At the GGA-PBEsol level, TaRuIrRh (space group Pmmm) shows a N(E) within ~0.2 eV of EF of 0.718 states/eV per atom, a Fermi-surface average of vF of 4.927 10⁵ m/s, an isotropic shear modulus μ (Hill approximation) of 180.5 GPa, a Young's modulus E in the Hill approximation of 455.6 GPa, a polarization-averaged intraband plasma energy of 6.077 eV and a ρ0λ averaged over transport directions of 7.444 10⁻¹⁶ Ω m².
According to HSE12, tetragonal Al1 Ni1 Pt2 (space group P4/mmm, no. 123) has a N(E) within ~0.2 eV of EF of 0.572 states/eV per atom and a Fermi-surface average of vF of 4.209 10⁵ m/s.
At the r2SCAN+SOC level, ε1-tricopper germanide (space group Pmmn, no. 59) (+0.75% biaxial strain parallel to (001)) shows a N(E) within ~0.2 eV of EF of 0.259 states/eV per atom, a strain-induced change in total energy of 0.664 meV per atom and a mean in-plane normal stress in the tension-positive convention of 1.286 GPa.
At the MN12-SX level, NiAu7 (space group Fm-3m) shows a N(E) within ~0.2 eV of EF of 0.259 states/eV per atom.
At the r²SCAN level, orthorhombic Ga2 Mg3 Rh1 (space group Immm, no. 71) (under uniaxial strain of +2% in the [100] direction, other dimensions fixed) shows a N(E) within ~0.2 eV of EF of 0.432 states/eV per atom.
According to BLYP, rhombohedral Mo4 V1 (space group R3̄m, no. 166) has a N(E) within ~0.2 eV of EF of 0.558 states/eV per atom.
According to GGA-PBEsol, VTi2SiC4 (space group P3m1) (-1% uniaxial strain along [11-20]) has a N(E) within ~0.2 eV of EF of 0.350 states/eV per atom, a strain-induced change in total energy of 0.848 meV per atom and a σ_uniaxial (tensile > 0) of -2.326 GPa.
At the HSE06 level, tetragonal In3 Pd2 Rh1 (space group P4/mmm, no. 123) shows a N(E) within ~0.2 eV of EF of 0.274 states/eV per atom.
According to WC, bcc molybdenum (+1.6% biaxial strain parallel to (110)) has a N(E) within ~0.2 eV of EF of 0.644 states/eV per atom, a Fermi-surface average of vF of 7.621 10⁵ m/s, a polarization-averaged intraband plasma energy of 8.450 eV and a ρ0λ averaged over transport directions of 6.146 10⁻¹⁶ Ω m². When Mo (Im-3m) is measured, the product of resistivity and mean free path is 7.7 10⁻¹⁶ Ω m² (film, 295 K, by Fuchs' model, Fuchs-Sondheimer fit of resistivity against thickness). When unstrained Mo (Im-3m) is measured, the plasma energy is 7.5 eV.
According to GGA-PBEsol, tetragonal Si2 Ti1 W1 (space group P4mm, no. 99) has a N(E) within ~0.2 eV of EF of 0.456 states/eV per atom, a Fermi-surface average of vF of 5.348 10⁵ m/s, an isotropic shear modulus μ (Hill approximation) of 122.8 GPa, a Young's modulus E in the Hill approximation of 305.0 GPa, an elastic modulus C11 of 310.8 GPa and an elastic modulus C12 of 111.4 GPa.
According to optB86b-vdW, tetragonal ordered TiTa₀.₅Nb₀.₅Ge (space group P4̄m2, no. 115) has a N(E) within ~0.2 eV of EF of 0.624 states/eV per atom.
At the HSE06 level, Ag5Al (space group P4/mmm) (+1.5% uniaxial strain along [100], other dimensions held) shows a N(E) within ~0.2 eV of EF of 0.245 states/eV per atom, a strain-induced change in total energy of 1.861 meV per atom and a σ_uniaxial (tensile > 0) of 2.283 GPa.
At the GGA-PBEsol level, tetragonal Au1 Mg3 Zn2 (space group P4/mmm, no. 123) shows a N(E) within ~0.2 eV of EF of 0.296 states/eV per atom, a polarization-averaged intraband plasma energy of 8.114 eV, an in-plane Drude plasma frequency of 8.326 eV, an unscreened plasma frequency along c of 7.674 eV, a ρ0λ averaged over transport directions of 9.124 10⁻¹⁶ Ω m² and a product of resistivity and electron mean free path in the ab plane of 8.726 10⁻¹⁶ Ω m².
According to GGA-PBEsol, hexagonal Sc3 Sn1 (space group P6₃/mmc, no. 194) has a N(E) within ~0.2 eV of EF of 1.797 states/eV per atom.
At the r2SCAN+rVV10 level, WS2 (space group R-3m) shows a N(E) within ~0.2 eV of EF of 0.360 states/eV per atom and a Fermi-surface average of vF of 4.726 10⁵ m/s.
According to r2SCAN+SOC, rhombohedral Ca1 S1 Sc1 Se1 (space group R3m, no. 160) has a N(E) within ~0.2 eV of EF of 0.452 states/eV per atom and a Fermi-surface average of vF of 4.732 10⁵ m/s.
According to HSE06, tetragonal Co3 Fe2 Mn1 (space group P4/mmm, no. 123) (-1.2% biaxial strain parallel to (110)) has a N(E) within ~0.2 eV of EF of 0.201 states/eV per atom, a spin polarisation of the electronic states near the Fermi level of -5.03 %, a largest single-site spin moment (m_max) of 3.637 μ_B, a strain-induced change in total energy of 4.106 meV per atom and a mean in-plane normal stress in the tension-positive convention of -4.569 GPa.
At the WC level, rhombohedral Ba1 Ru2 Sn1 (space group R3̄m, no. 166) shows a N(E) within ~0.2 eV of EF of 0.982 states/eV per atom, a Fermi-surface average of vF of 2.493 10⁵ m/s, a spin polarisation of the electronic states near the Fermi level of -9.30 % and a largest single-site spin moment (m_max) of 0.431 μ_B.
According to WC, hexagonal N2 Ta1 Y1 (space group P6₃/mmc, no. 194) has a N(E) within ~0.2 eV of EF of 0.036 states/eV per atom.
At the WC level, tetragonal Ge2 Pb1 Sn3 (space group I4̄m2, no. 119) shows a N(E) within ~0.2 eV of EF of 0.145 states/eV per atom.
At the r2SCAN-L level, cubic Li1 Ru2 W1 (space group Fm3̄m, no. 225) shows a N(E) within ~0.2 eV of EF of 0.735 states/eV per atom and a Fermi-surface average of vF of 4.032 10⁵ m/s.
At the r²SCAN level, hexagonal C2 Ta1 (space group P6/mmm, no. 191) shows a N(E) within ~0.2 eV of EF of 0.430 states/eV per atom and a Fermi-surface average of vF of 7.970 10⁵ m/s.
At the r²SCAN level, Ru2Si (space group P-62m) (on the lattice of Co2Si) shows a N(E) within ~0.2 eV of EF of 0.512 states/eV per atom.
At the LDA level, RbBi2 (space group Fd-3m) (remark: doubtful) shows a N(E) within ~0.2 eV of EF of 0.699 states/eV per atom.
At the rev-vdW-DF2 level, tetragonal Au3 Ni1 (space group P4/mmm, no. 123) (-4.5% biaxial (001) strain at constant perpendicular cell length) shows a N(E) within ~0.2 eV of EF of 0.491 states/eV per atom and a Fermi-surface average of vF of 6.070 10⁵ m/s.
According to LDA, orthorhombic Ni1 Si2 V2 (space group Immm, no. 71) has a N(E) within ~0.2 eV of EF of 0.513 states/eV per atom.
According to LDA, tetragonal Cu1 In2 (space group P4/nmm, no. 129) (same cell size and shape as AuIn₂) has a N(E) within ~0.2 eV of EF of 0.432 states/eV per atom.
At the r²SCAN level, cubic F6 Lu1 W1 (space group Fm3̄m, no. 225) shows a N(E) within ~0.2 eV of EF of 1.729 states/eV per atom.
According to LDA (VWN), NbPd4 (space group I4/m) has a N(E) within ~0.2 eV of EF of 0.796 states/eV per atom.
At the TASK level, rhombohedral Au1 Mn1 S2 (space group R3̄m, no. 166) shows a N(E) within ~0.2 eV of EF of 0.466 states/eV per atom, a Fermi-surface average of vF of 3.678 10⁵ m/s, a spin polarisation of the electronic states near the Fermi level of 43.03 % and a largest single-site spin moment (m_max) of 3.628 μ_B.
According to OFR2, Nb2W5 (space group R-3m) has a N(E) within ~0.2 eV of EF of 0.393 states/eV per atom.
At the rVV10 level, Lu2PbI2 (space group R-3m) (-0.75% biaxial strain in the (0001) plane) shows a N(E) within ~0.2 eV of EF of 0.170 states/eV per atom, a strain-induced change in total energy of 0.905 meV per atom and a mean in-plane normal stress in the tension-positive convention of -0.468 GPa.